Simulation summary

Formula & Symmetry & Functional & Result & observed \\
\hline
orthorhombic CaPr$_{2}$Sc$_{2}$O$_{7}$ & Cmc2$_{1}$ & r2SCAN+rVV10 & volume 13.7 Å³ per atom & - \\
rhombohedral K$_{3}$Na$_{3}$Bi$_{7}$Te$_{14}$ & R$\bar{3}$ & r2SCAN+rVV10 & shear modulus 15 GPa; Young's modulus 38 GPa & - \\
Bi4Ti3O12 & Cc & DFT-HSE06 & net magnetic moment 0.00 μB per atom & - \\
rhombohedral Nb$_{2}$PdS$_{4}$ & R$\bar{3}$m & r2SCAN+rVV10 & density 5.68 g/cm³; energy above competing phases 61 meV/atom; cohesive energy 5.38 eV/atom; states at Fermi level 0.47 per eV per atom & - \\
gamma-InSe & R3m & DFT-r2SCAN & bulk modulus 19 GPa & bulk modulus = 35 GPa (3-layer polytype, ultrasonic measurement) \\
tetragonal Nb$_{3}$Cu$_{2}$Sn$_{2}$ & P4/mmm & DFT-r2SCAN & net magnetic moment 0.00 μB per atom & - \\
cubic tricalcium diphosphide & Ia$\bar{3}$ & DFT-r2SCAN & net magnetic moment 0.00 μB per atom & - \\
monoclinic Ba$_{3}$(O$_{2}$)$_{7}$ & C2/m & r2SCAN+rVV10 & bulk modulus 42 GPa & - \\